First-principles data

TlH, sheet | HSE03 | calculated band gap 0.20 eV
SnGeSi2O8 [P1, No. 1] | MACE-MPA-0 (machine-learned potential) | volume 17.7 Å³/atom
PTaC2 [P3m1], sheet, 1 layer | PBE+D3(BJ) | mean distance to the nearest neighbour 1.950 Å | height between the outermost atoms 9.315 Å | lattice constant a 3.134 Å
cubic GaP (110) surface, 3.8 Å thick | PBE+D3(BJ) | surface energy 0.82 J/m2 [observed: surface energy = 1.9 J/m² (zinc-blende, (110) face)]
CdAl2HfO6 [P-3m1] | MACE-MPA-0 (machine-learned potential) | volume 11.4 Å³/atom
WMoTe4 [Pmma, No. 51] | rev-vdW-DF2 (remark: doubtful) | hole mass (harmonic mean over directions) 1.542 m_e
NiAs-type CrTe (10-10) surface, 7.0 Å thick | revPBE | work function 4.22 eV
SnGe2 [P3m1, No. 156] | r²SCAN | lattice constant a 4.234 Å | lattice constant c 10.37 Å
Ruddlesden-Popper Ba2PbO4 (001) surface, 19.9 Å thick | PBE+D3 | calculated band gap 1.45 eV [observed: bulk Ba2PbO4 (I4/mmm): band gap = 1.45 eV (powder, diffuse reflectance)]
BiTeI [P3m1, No. 156], sheet, 1-layer-thick film | PBEsol+D3(BJ) | electron effective mass 0.19 m_e
Y3BiO4SeS [Amm2, No. 38] | GGA-PBEsol | mean electronic relative permittivity 7.077 | long-wavelength refractive index (mean over directions) 2.660
Ta2WMo2C5 [P3m1, No. 156], Bi at the W position (Bi_W), sublattice concentration 1/4 | GGA-PBEsol | substitution energy 7.25 eV
Cr2AsPS8, sheet | SevenNet-0 (machine-learned potential) | formation energy -0.37 eV/atom
WCo [P-6m2], (11-20) surface, 4.0 Å film | MACE-MPA-0 (machine-learned potential) | surface energy 2.65 J/m2
C15 TaV2, neutral vanadium monovacancy (v_V), 24-atom supercell, Ta-rich conditions | r²SCAN | formation energy 2.61 eV
Cu2PdSn [P21/m, No. 11] | MACE-MPA-0 (machine-learned potential) (remark: without LO-TO splitting) | highest zone-center phonon 190 cm-1
zinc-blende GaN (110) surface [F-43m, No. 216], 8.0 Å thick | LDA | electron affinity 4.51 eV [observed: GaN (P63mc): electron affinity = 4.11 eV (n-type)]
CdSiMoO6 [P312], neutral O vacancy, 27-atom cell, from the pure elements | GGA-PBE (remark: doubtful: it includes the strain energy of another functional's geometry) | formation energy 3.65 eV
Al2Cl5F [I4/mmm, No. 139] | r²SCAN | formation energy -1.78 eV/atom
HfZrS3Se [P3m1], neutral O interstitial, 24-atom cell | r²SCAN+D3(BJ) | calculated widest gap near the Fermi level 0.862 eV | calculated gap between filled and empty levels 0.862 eV
BiI3-type VBr3 | optB88-vdW | largest spin moment on one atom 1.986 μB
YSc2N3 [P4/mmm, No. 123], neutral N monovacancy (V_N) (next to 6 Sc), 48-atom cell, μi = μi(pure element) | r²SCAN+rVV10 (remark: doubtful: it includes the strain energy of another functional's geometry) | formation energy 4.05 eV
PtCuAl4 [I422, No. 97] | LDA | lattice constant a 6.049 Å | lattice constant c 4.909 Å
Ni2GeSi (001) surface [P21/m, No. 11], 5.8 Å thick | GGA-PBE (remark: doubtful) | density of states at the Fermi level 0.581 states/eV per atom